Calculated properties

orthorhombic Mg10Si3O14(OH)4 in #34 was studied in HSEsol, where its effective isotropic shear modulus μ equals 101 GPa, its polycrystalline elastic modulus E equals 250 GPa, its isotropic Poisson ratio ν equals 0.235, its C11 equals 290 GPa, its C12 equals 73.9 GPa and its C13 equals 99.0 GPa. As measured, Mg10Si3O14(OH)4 (superhydrous B, Pnnm) has a shear modulus of 96.99 GPa (Hill average of single-crystal elastic constants) and a Poisson's ratio of 0.24 (Hill average of single-crystal elastic constants).
orthorhombic CrB was studied in B3LYP, where its lattice parameter along the a axis equals 2.931 Å, its lattice constant b equals 7.909 Å and its lattice parameter c equals 2.943 Å. When it is measured, a = 2.967, b = 7.853, c = 2.927 Å (polycrystal, X-ray diffraction, on the paper's own axes).
ferberite (FeWO4) was studied in PBEsol, where its V/N equals 11 Å³/atom. As measured, it has a volume of 11.66 Å³/atom (diffraction).
Within optB86b-vdW, manganosite (MnO) (remark: in its own antiferromagnetic order) is found to have a net magnetization of 0.0 μB per atom.
Within B3LYP, β-BeI2 (remark: it relaxed far from the starting structure) is found to have a lattice parameter along the a axis of 13.671 Å and a lattice parameter c of 21.520 Å. Experiment gives BeI2 (I41/acd) a = 12.19, c = 21.325 Å (diffraction).
Ti3GeC2 MAX phase was studied in rev-vdW-DF2, where its E_f equals -0.9 eV per atom.
α-SeO2 was studied in r²SCAN+D4, where its lattice parameter along the a axis equals 8.327 Å and its lattice parameter c equals 5.072 Å. As measured, it has a = 8.35, c = 5.05 Å (tetragonal).
Within HSEsol, B2 TiCo in #221 is found to have a lattice parameter along the a axis of 2.983 Å. Experimentally, it has a = 2.994 Å (cubic).
PbSiO3 in P2/c was studied in r²SCAN0, where its calculated band-gap energy equals 5.2 eV.
Nb5Ga3 in I4/mcm was studied in SCAN, where its E_f equals -0.4 eV per atom. In experiments on Nb5Ga3 (I4/mcm), the formation enthalpy is -212 kJ/mol (powder, high-temperature direct synthesis calorimetry).
Within r²SCAN0, B2 TiNi in Pm-3m is found to have an incompressibility of 155 GPa. Measurements on TiNi (Pm-3m) find a bulk modulus of 140 GPa (B2).
AlB2-type TiB2 in P6/mmm was studied in PET-MAD (a learned potential that was trained on r²SCAN), at its own relaxed structure and not DFT's, where its E_f equals -1.1 eV per atom. When it is measured, the formation enthalpy is -77.4 kcal/mol (298 K, oxygen bomb calorimetry).
zinc blende AlAs in #216 was studied in PBE+D3, where its longitudinal sound speed c_l equals 5.84 km s⁻¹, its shear wave velocity equals 3.30 km s⁻¹ and its T_Debye equals 383 K. In the lab, it shows a longitudinal speed of sound of 5.7 km/s (approximate, derived from GaAs/AlAs superlattice line frequencies with elastic model, along growth axis, Raman folded acoustic phonons) and a Debye temperature of 417 K (sphalerite).
Within HSE06+D3, hexagonal WB4 in #194 is found to have a C33 of 1105 GPa, a C44 of 197 GPa and a C66 of 246 GPa.
orthorhombic Li2Mo2O5(SeO3)2 in #31 was studied in r2SCAN, where its V/N equals 13 Å³/atom.
Within r²SCANh, 1T-PtS2 in #164 is found to have a calculated direct band gap of 2.04 eV.
B1 CdO was studied in vdW-DF2, where its longitudinal sound speed c_l equals 4.78 km s⁻¹, its shear wave velocity equals 2.39 km s⁻¹ and its T_Debye equals 328 K. Experimentally, it has a Debye temperature of 255 K (NaCl structure, diffraction, divalent-ion scattering factors, X-ray Debye-Waller factors).
Within revPBE, perovskite KCoF3 in Pm-3m (remark: in its own antiferromagnetic order) is found to have a net magnetization of 0.0 μB per atom.
Within r²SCAN0, orthorhombic Ca2Fe2O5 in #62 is found to have a site-resolved spin magnetic moment of Fe of 4.02 Bohr magnetons. Experiment gives it an ordered moment of 4.5 μB (for Fe, 4.2 K).
trigonal TiBr2 in #164 was studied in HSEsol, where its site-resolved spin magnetic moment of Ti equals 1.55 Bohr magnetons.
Within r²SCAN+D3, paraelectric CsH2PO4 is found to have an incompressibility of 26 GPa.
GdIn3 in Pm-3m was studied in AM05, where its lattice parameter along the a axis equals 4.589 Å. When it is measured, a = 4.607 Å (single crystal, 295 K, X-ray diffraction).
Within LDA, α-WC is found to have a C33 of 1022 GPa, a C44 of 330 GPa and a C66 of 250 GPa. When it is measured, the C33 is 972 GPa (single crystal, ultrasonic pulse-echo) and the C44 is 328 GPa (single crystal).
schafarzikite (FeSb2O4) was studied in r²SCAN+rVV10, where its cohesive energy E_coh equals 4.55 eV per atom.
Within PBEsol, chalcopyrite AgFeSe2 is found to have a lattice parameter along the a axis of 5.787 Å and a lattice parameter c of 10.801 Å.
Within revPBE+D3, SrSeO4 in P21/c is found to have a V/N of 15 Å³/atom. In the lab, SrSeO4 (P21/c) shows a volume of 14.52 Å³/atom (diffraction).
Within r2SCAN, USi3 in Pm-3m is found to have a V/N of 16 Å³/atom. As measured, USi3 (Pm-3m) has a volume of 16.44 Å³/atom (diffraction).
monoclinic FeTe2O5Br in #14 was studied in revTPSS, where its net magnetization equals 0.0 μB per atom.
orthorhombic Cs2Sb in #62 was studied in HSE06+D3, where its V/N equals 44 Å³/atom. In the lab, it shows a volume of 46.27 Å³/atom (diffraction).
tetragonal NbIr in #123 was studied in SCAN, where its E_f equals -0.7 eV per atom.
Within B3LYP, trigonal RbFeMo2O8 in #164 is found to have an E_f of -2.2 eV per atom.
Within revPBE+D3, hexagonal Zr5Sn3 in #193 is found to have a lattice parameter along the a axis of 8.411 Å and a lattice parameter c of 5.691 Å. Experiment gives it a = 8.461, c = 5.777 Å (hexagonal Mn5Si3-type, powder XRD Rietveld refinement).